## tetragonal BaFe$_2$As$_2$, +2.4% biaxial strain parallel to (001)
PBEsol results
average DOS within approximately ±0.2 eV of the Fermi level: 0.567 states/eV per atom
elastic strain energy: 8.103 meV atom⁻¹
average in-plane stress (tensile positive): 3.062 GPa

## Cs2Te [P63/mmc]
HSE06@PBE results
theoretical E$_g$: 2.40 eV
measured: Cs2Te (Pnma): band gap 3.3 eV

## HfZrO$_3$Te [Pmm2, #25]
GW (G0W0 from PBE) results
theoretical E$_g$: 1.46 eV

## m-HfO$_2$
PBE results
electron effective mass: 1.27 m₀

## tetragonal Mn2GaAlIn2 [P4mm]
LDA results
remark: not the ground state
theoretical E$_g$: 0.00 eV

## Ta$_4$TiN$_5$ [P$\bar{6}$m2, #187]
PET-OMat-S (machine-learned potential) results
Voigt–Reuss–Hill shear modulus: 208.2 GPa
Young's modulus (Voigt–Reuss–Hill average): 513.2 GPa
C$_{11}$: 609.3 GPa
C$_{12}$: 176.9 GPa
C$_{13}$: 143.8 GPa
C$_{33}$: 736.7 GPa

## Hf$_5$Zr$_2$N$_7$ [C2/m, #12], at 3 GPa
vdW-DF-cx results
average volume per atom: 11.5 Å^3/atom

## PdWS$_3$Se [P3m1, #156], at 4.5 GPa
rev-vdW-DF2 results
lattice parameter a: 3.328 Å
c: 10.99 Å
density ρ: 7.330 g cm⁻³
mean NN distance: 2.417 Å
minimum distance from W to its nearest neighbors: 2.433 Å
maximum first-shell W–neighbour separation r$_{max}$: 2.436 Å

## Li4TiCO6 [C2]
MACE-MPA-0 (machine-learned potential) results
formation enthalpy: -2.31 eV atom⁻¹

## wurtzite-derived ZnSiN$_2$, at 20 GPa
LDA results
average volume per atom: 9.3 Å^3/atom

## VGe$_2$Sb [R3m, #160]
LDA results
average volume per atom: 19.2 Å^3/atom

## Li$_3$Ag$_2$F$_5$ [Immm, #71], (001) plane strained biaxially by +1.6%, remaining dimensions unchanged
PBEsol+D3(BJ) results
electron effective mass: 0.85 m₀

## LaMn2Zn3 [Cmcm]
PBE results
net spin moment: 1.06 μ_B/atom

## GeSi$_3$O$_8$ [C2, #5], -1% biaxial strain parallel to (001)
HSE06@PBE results
theoretical E$_g$: 6.85 eV

## ZrTiSe$_4$, free-standing 2D crystal
GFN1-xTB (tight binding) results
average DOS within approximately ±0.2 eV of the Fermi level: 0.600 states/eV per atom

## La$_2$PtSi$_6$ [Amm2, #38], (001) plane strained biaxially by -2.4%, remaining dimensions unchanged
PBE results
average DOS within approximately ±0.2 eV of the Fermi level: 0.340 states/eV per atom

## Pb$_2$SeTe [R$\bar{3}$m, #166], -1% biaxial strain parallel to (0001)
PBEsol results
remark: without LO-TO splitting
maximum zone-center phonon frequency (no LO-TO splitting): 125 cm^-1

## Cs$_2$NaI$_3$ [P$\bar{3}$m1, #164]
PBEsol results
average volume per atom: 47.1 Å^3/atom

## HoCo8NiSi2 [I41/amd]
PBE results
average volume per atom: 12.1 Å^3/atom

## Hf$_2$ZrGe$_2$O$_{10}$ [R3m, #160]
vdW-DF results
theoretical E$_g$: 1.48 eV

## Pb$_3$HfTi$_2$Se$_9$ [Cmmm, #65]
SevenNet-l3i5 (machine-learned potential) results
min. optical phonon freq. at Γ (imag. as negative): -85.89 cm^-1

## Pb$_5$S$_4$Se [Immm, #71]
LDA results
theoretical E$_g$: 0.33 eV

## HfTi$_2$VO$_8$ [Pm, #6], +0.8% [100] uniaxial strain
r²SCAN+D3(BJ)-ATM results
net spin moment: 0.08 μ_B/atom

## GeSi$_2$O$_6$ [C222, #21]
PBEsol results
remark: doubtful: it includes the strain energy of another functional's geometry
formation enthalpy: -2.35 eV atom⁻¹

## PbLa2TiO6 [R32], at 6 GPa
HSE06 results
theoretical E$_g$: 2.40 eV

## Sn3SSe5 [P3m1]
rev-vdW-DF2 results
formation enthalpy: -0.36 eV atom⁻¹

## beta-tin Si [I41/amd], -1.2% uniaxial strain along [110]
GFN1-xTB (tight binding) results
average volume per atom: 16.7 Å^3/atom
measured: unstrained Si (Fd-3m): volume 20.02 Å³/atom (298 K, diffraction)

## In$_7$P$_4$As$_3$ [R3m, #160]
GFN1-xTB (tight binding) results
average volume per atom: 27.1 Å^3/atom

## MoSSe [P3m1, #156], +3% biaxial strain parallel to (0001)
PBE+D3(BJ) results
theoretical E$_g$: 0.16 eV
measured: MoSSe (P3m1): optical gap 1.68 eV (film, 1 layer, photoluminescence)

## NiMn$_2$S$_4$ [Fd$\bar{3}$m, #227], same cell size and shape as NiCo$_2$S$_4$
PBEsol results
average DOS within approximately ±0.4 eV of the Fermi level: 0.518 states/eV per atom
spin polarization near the Fermi level: -16.29 %
largest atomic spin magnetic moment: 2.127 μB

## Hg5STe4 [R3m]
PBE results
remark: doubtful
average DOS within approximately ±0.2 eV of the Fermi level: 0.052 states/eV per atom

## KScO$_2$ [I4$_1$/amd, #141]
MACE-MPA-0+D3(BJ) (machine-learned potential) results
average volume per atom: 13.9 Å^3/atom